Calculated properties

At the HSE06 fit to orders level, NaCrSi2O6 [C2/c] (transition: either) shows a MFA critical temperature from a fit to magnetic orderings calculated with HSE06 of 3.0 K, a Weiss temperature θ from exchange constants fitted to HSE06 spin-configuration energies of 3 K and a magnon band width W_mag (HSE06 fit to spin configurations) of 1 meV. As measured, it has a Curie-Weiss temperature of -0.25 K (from the magnetic susceptibility, on a polycrystal).